Computed values

LaPdAs (I41md); SevenNet-0 (machine-learned potential); bulk elastic modulus 92 GPa
In2GaAsSb2 (Imm2); r²SCAN0; theoretical minimum direct energy gap 0.773 eV
RbLi2As (R-3m); GGA-PBEsol; elastic tensor component C13 0.42 GPa; elastic tensor component C33 35.35 GPa; elastic tensor component C44 5.27 GPa; Hill-averaged Poisson ratio 0.216
ZrSiC2 (P63mc); DFT-LDA; effective mass of electrons 0.20 m_e
Ba2PbGeO6 (P21); MACE-MPA-0 (machine-learned potential); frequency of the lowest Γ-point optical mode (negative values denote imaginary frequencies) 35.76 cm^-1
ScZnIn2 (P4/mmm); RPA@r²SCAN; formation enthalpy -0.34 eV atom⁻¹
HfAlSi (P-62m); SG4; volume 16.2 A^3/atom
Nb2CN (Imm2); r²SCAN; electronic DOS in a window of about ±0.4 eV centered on the Fermi energy 0.486 states/eV per atom; Γ-point frequency of the computational cell's topmost phonon branch 622.5 cm^-1; NbN–NbC mixing energy (P-6m2 endmembers as reference) -31.63 meV/atom
SrPdH4 (Immm), +4.5% shear strain between [001] and [100]; HSE; theoretical electronic band gap 2.36 eV
ordered Ga0.25Al0.75N (P-43m), -0.75% biaxial strain in the (111) plane; r²SCAN-L; theoretical minimum direct energy gap 3.736 eV; vs experimental value: Ga0.25Al0.75N (alloy, P63mc): band gap = 5.2 eV (film, doped, 295 K, photoluminescence)
Cd6S5Se (Pmm2); Stillinger-Weber (force field); VRH shear modulus G 39.64 GPa; E_Hill 97.39 GPa; Hill-averaged Poisson ratio 0.228; speed of sound (longitudinal, polycrystalline) 4.746 km/s; polycrystalline shear wave velocity 2.816 km/s; ΘD (elastic) 316.3 K
La3As2Sb (P-3m1); HSEsol; elastic tensor component C33 107.7 GPa; elastic tensor component C44 58.02 GPa; Hill-averaged Poisson ratio 0.246; speed of sound (longitudinal, polycrystalline) 4.452 km/s; polycrystalline shear wave velocity 2.583 km/s; ΘD (elastic) 273.4 K
Cs2KNaOAt2 (Immm); HSE12s+SOC; ΘD (elastic) 93.20 K
WMoRu5Ir (Amm2); r²SCAN; volume 14.1 A^3/atom
D022 VPd3 (I4/mmm), +1.5% shear strain between [100] and [001]; r²SCAN; net magnetization 0.31 Bohr magnetons per atom
MgHg5S3Se3 (P3m1); CAM-B3LYP; theoretical electronic band gap 2.80 eV
Heusler MnFe2Ga; HSE (remark: not the ground state); net magnetization 2.57 Bohr magnetons per atom
ordered CuTe0.5S0.5 (Cmc21); HSE (remark: without LO-TO splitting); highest optical phonon frequency at Γ 325 cm^-1
CaLiBi (I4/mmm); HSE12+SOC; volume 27.8 A^3/atom
HfNbN2 (P-3m1); r²SCAN; volume 11.1 A^3/atom
La3P2Se (Immm), on the lattice of La3P2S; r²SCAN (remark: without LO-TO splitting); highest optical phonon frequency at Γ 267 cm^-1
Sr2AuCuAs2 (P-6m2); r²SCAN; formation enthalpy -0.99 eV atom⁻¹
MgPt5 (Cmmm), +1.5% uniaxial strain along [100], other dimensions held; PET-OMAD-S (machine-learned potential) (remark: without LO-TO splitting); highest optical phonon frequency at Γ 284 cm^-1
SrCaSbI (R3m); r²SCAN; hole effective mass (harmonic mean over directions) 0.562 m_e
SrCa3S4 (P4/mmm); HSE06+BSE; refractive index n at 589 nm with electron-hole interaction 2.412
bismuth(III) selenide (P21/m), -3% biaxial strain in the (100) plane; PET-MAD-S 1.6 (machine-learned potential); energy difference ΔE with respect to the unstrained lattice 10.69 meV/atom; mean in-plane stress (negative in compression) -1.785 GPa
Ba4BiCl5 (Immm); r²SCAN+D3(BJ)-ATM; hole effective mass (harmonic mean over directions) 0.585 m_e
Y4C2SbP (P-6m2), on the lattice of Sc4C2SbP; HSE; theoretical electronic band gap 0.00 eV
chromium tetraboride (Immm), +1.6% biaxial strain in the (001) plane; r²SCAN; theoretical electronic band gap 0.00 eV
Zn3SnSe4 (I-42m); AM05; effective mass of electrons 0.37 m_e
MgZn8 (I4/mmm); HSE; frequency of the lowest Γ-point optical mode (negative values denote imaginary frequencies) 64.52 cm^-1
In6WO12 (R-3); HSE; theoretical minimum direct energy gap 3.729 eV